LaRu2P2 in Fmmm by DFT-LDA => computed E_gap 0.00 eV; vs measured: LaRu2P2 (I4/mmm): band gap = 0 eV (a metal, no gap)
MgO8P2Sn in C2/m, (100) in-plane biaxial strain of -1.5% by HSE06 hybrid DFT => computed E_gap 4.99 eV
zinc-blende GaSb in F-43m, at 1.5 GPa by r2SCAN+D3(BJ) => computed E_gap 0.70 eV; vs measured: GaSb (F-43m) at ambient pressure: band gap = 0.73 eV (298 K)
AsAuLa in I4_1md by HISS => computed E_gap 0.00 eV
Nb2PtSi2 in Immm, fixed Nb2NiSi2 cell by DFT (PBEsol) => computed E_gap 0.00 eV
MgSe2 in Pnnm, fixed MgTe2 cell by DFT (PBEsol) => computed E_gap 0.54 eV
Mg2CdO3 in P-3m1 by WC => computed E_gap 2.03 eV
CdPPt5 in P4/mmm by WC => computed E_gap 0.00 eV
orthorhombic O4SnW, (100) in-plane biaxial strain of +1.5% by TASK (remark: doubtful: the cell may not be fully relaxed) => computed E_gap 2.26 eV; vs measured: unstrained O4SnW (α (orthorhombic), Pnna): band gap = 1.7 eV (indirect, approximate)
MgTe2Zn in R3m by HSE06 hybrid DFT => computed E_gap 2.27 eV
COTi2 in P-3m1 by HSE06 hybrid DFT => computed E_gap 0.00 eV
LiAgTaNbO6 in R3 by HSE06 hybrid DFT => computed E_gap 3.85 eV